When Ag (Im-3m) is calculated with r2SCAN meta-GGA, the volume is 17 Å³ per atom. When Ag (Fm-3m) is measured, the volume is 16.87 Å³/atom (diffraction).
We ran HSEsol on Y3AlPo6 (Cmc21) and found that its volume is 34 Å³ per atom.
When ilmenite-type TlSbO3 (R-3) is calculated with HSE06+D3, the volume is 17 Å³ per atom. Experimentally, TlSbO3 (P6322) has a volume of 17.40 Å³/atom (diffraction).
When K2PrSbS4 (C2) is calculated with r2SCAN meta-GGA, the volume is 28 Å³ per atom.